compound & symmetry & case & theory & result & experiment \\
\hline
Mn$_3$Ni$_2$O$_8$ & C2/m, No. 12 & - & r²SCANh & net moment 0.38 μB/atom & - \\
Cu3AsSe4 & I-42m & - & r²SCAN+rVV10 & lowest plasma frequency of any direction 1.73 eV; highest plasma frequency of any direction 1.97 eV; plasma frequency along a 1.97 eV; plasma frequency along b 1.97 eV; plasma frequency along c 1.73 eV; root-mean-square Fermi velocity 3.60 10⁵ m/s & - \\
BiGaO$_3$ & Pcca, No. 54 & temperature: 300 & HSE06 hybrid DFT & lattice thermal conductivity in its best direction at 300 K by the Boltzmann equation in HSE06 4.33 W/(m K); mean lattice thermal conductivity with one isotope of each element at 300 K by the Boltzmann equation in HSE06 2.92 W/(m K); share of the heat-carrying phonons' scattering that is by four-phonon collisions at 300 K by the Boltzmann equation in HSE06 13.0 %; free path beyond which half of the heat is carried at 300 K by the Boltzmann equation in HSE06 11.3 nm; lattice thermal conductivity along a at 300 K by the Boltzmann equation in HSE06 4.33 W/(m K); lattice thermal conductivity along b at 300 K by the Boltzmann equation in HSE06 2.72 W/(m K) & - \\
SSb$_3$Zr$_5$ & P6$_3$/mcm, No. 193 & - & GGA-PBEsol & bulk modulus 128 GPa & - \\
Al$_4$GeO$_8$ & C2/m, No. 12 & - & r2SCAN meta-GGA & energy of formation -2.97 eV/atom & - \\
Be$_3$CdSe$_4$ & R3m, No. 160 & temperature: 300, mass of: Se, mass: 32.1 & Boltzmann equation in r²SCAN, with Se's mass set to 32.1 & mean lattice thermal conductivity at 300 K by the Boltzmann equation in r2SCAN, with one element's mass changed 13.34 W/(m K); lattice thermal conductivity in its best direction at 300 K by the Boltzmann equation in r2SCAN, with one element's mass changed 16.45 W/(m K); lattice thermal conductivity in its worst direction at 300 K by the Boltzmann equation in r2SCAN, with one element's mass changed 7.11 W/(m K); ratio of the best direction's lattice thermal conductivity to the worst's at 300 K by the Boltzmann equation in r2SCAN, with one element's mass changed 2.31; mean lattice thermal conductivity with one isotope of each element at 300 K by the Boltzmann equation in r2SCAN, with one element's mass changed 14.23 W/(m K); mean width of the phonons, as a share of their frequency, at 300 K by the Boltzmann equation in r2SCAN, with one element's mass changed 1.08 % & - \\
BMoW(100) surface & Fmmm, No. 69 & - & r2SCAN meta-GGA & surface energy 3.11 J/m2 & - \\
Ca2LaAgF8 & I4/mmm & - & HSE06 hybrid DFT & theoretical band gap 5.55 eV & - \\
PbFCl-type barium bromide fluoride & - & - & HSE06 hybrid DFT & theoretical band gap 6.07 eV & optical gap = 7.6 eV (excitation spectrum threshold) \\
Bi$_2$In$_5$Te & I4/mcm, No. 140 & - & r²SCAN+rVV10, with independent particles & film's extinction coefficient k at 193 nm 1.92; film's refractive index n at 193 nm 0.47 & - \\
Hf3InC2 & P63/mmc & - & r2SCAN meta-GGA & phonon-limited resistivity at 300 K 17.4 μΩ cm & - \\
FeCo4 & I4/m & - & r2SCAN meta-GGA & volume 11.1 Å³/atom & - \\
PbS$_2$Sn & P2$_1$/m, No. 11 & temperature: 600, bands: hse06, carriers: holes, doping: 19 & perturbation theory (r²SCAN) & electronic permittivity, as AMSET was given it 12.0 & - \\
B$_3$Mn$_2$ & Cmcm, No. 63 & - & r2SCAN meta-GGA & density 5.77 g/cm³; energy above competing phases 34 meV/atom; cohesive energy 5.34 eV/atom; states at Fermi level 0.43 per eV per atom & - \\
Au$_2$CaSi & Cmcm, No. 63 & - & r2SCAN meta-GGA & root-mean-square Fermi velocity 7.38 10⁵ m/s; plasma frequency along a 4.86 eV; plasma frequency along b 5.50 eV; plasma frequency along c 5.12 eV & - \\
HgMg$_3$Te$_4$ & P$\bar{4}$3m, No. 215 & - & r²SCAN+rVV10 & density 4.83 g/cm³; energy above competing phases 10 meV/atom; cohesive energy 2.81 eV/atom & - \\
Ag$_3$F$_6$Na$_3$O$_6$W$_2$ & R$\bar{3}$, No. 148 & - & r2SCAN meta-GGA & shear modulus 15 GPa; Young's modulus 41 GPa & - \\
In$_2$Sb$_2$C$_4$N$_2$H$_{16}$Se$_7$ & C2/c, No. 15 & - & HSE06 hybrid DFT & theoretical band gap 3.00 eV & - \\
Mo$_2$Se$_4$Tc & P$\bar{1}$, No. 2 & - & r²SCAN+rVV10 & free path beyond which half of the heat is carried at 300 K by the Boltzmann equation in r2SCAN 102.1 nm; share of the heat-carrying phonons' scattering that is by four-phonon collisions at 300 K by the Boltzmann equation in r2SCAN 2.1 % & - \\
Ag$_2$CaS$_4$Sn & P$\bar{4}$2m, No. 111 & - & AMSET without the carriers' screening of phonons (r²SCAN's bands fitted to HSE06's, with spin-orbit coupling) & share of polar phonons in the pure crystal's scattering of electrons at 600 K 90 %; ratio of the best axis's peak power factor with electrons at 600 K by AMSET to the worst axis's at that doping 1.0; peak power factor with electrons at 600 K by AMSET along the best axis 4.0 μW/(cm K²); conductivity with 10¹⁹ electrons per cm³ at 600 K by AMSET 59 S/cm; mobility with 10¹⁹ electrons per cm³ at 600 K by AMSET 37 cm²/(V s) & - \\
orthorhombic CaHfO3 & Pnma & - & r²SCAN with independent particles and HSE06's gap, at long wavelengths & long-wave birefringence by independent particles 0.015; long-wave refractive index by independent particles 1.95 & - \\
double perovskite NbO$_6$ScSr$_2$(11$\bar{2}$) surface & P2$_1$/c, No. 14 & - & r2SCAN meta-GGA & surface energy 1.35 J/m2 & - \\
ScHf3N4 & Cmmm & - & r2SCAN meta-GGA & density 11.50 g/cm³; energy above competing phases 8 meV/atom; cohesive energy 7.33 eV/atom; states at Fermi level 0.27 per eV per atom & - \\
NbCo2B & P21/c & - & GGA-PBEsol & volume 10.5 Å³/atom & - \\
NaO$_7$V$_3$ & C2, No. 5 & - & r²SCAN+U & net moment 0.18 μB/atom & - \\
AcBiO3 & P21/c & - & r²SCANh & volume 17.3 Å³/atom & - \\
O$_6$Pt$_3$Zn & Cmmm, No. 65 & element: O & r²SCAN-L & change of ¹⁷O's mean shielding with volume -4.92 ppm per %; largest span of ¹⁷O's shielding 165 ppm & - \\
CuLiO$_6$V$_2$ & R3, No. 146 & temperature: 300, bands: hse06, carriers: electrons, doping: 19 & strained cells' levels (r²SCAN, without spin-orbit coupling) & electrons' deformation potential 0.9 eV & - \\
HoNiSb$_2$ & P4/nmm, No. 129 & - & r2SCAN meta-GGA & mean ε2 of the transitions between bands from 800 to 2500 nm 38.3; mean absorption of a small sphere in water from 700 to 1350 nm 6.1 μm² per μm³; mean absorption of a small sphere in water from 400 to 700 nm 17.6 μm² per μm³ & - \\
ReZr$_5$ & C2/m, No. 12 & - & r²SCAN, with independent particles & film's extinction coefficient k at 193 nm 2.50; film's refractive index n at 193 nm 0.97 & - \\
Sr2Ti2As2OF2 & I4/mmm & (105) surface & r2SCAN meta-GGA & ionization energy 3.46 eV & - \\
B1 calcium polonide & - & - & Boltzmann equation in r²SCAN & share of the lattice thermal conductivity that is tunnelling between modes at 300 K by the Boltzmann equation in r2SCAN 0.65 %; ratio of the best direction's lattice thermal conductivity to the worst's at 300 K by the Boltzmann equation in r2SCAN 1.00; lattice thermal conductivity in its worst direction at 300 K by the Boltzmann equation in r2SCAN 8.05 W/(m K); mean width of the phonons, as a share of their frequency, at 300 K by the Boltzmann equation in r2SCAN 2.23 %; mean lattice thermal conductivity at 300 K by the Boltzmann equation in r2SCAN 8.05 W/(m K) & - \\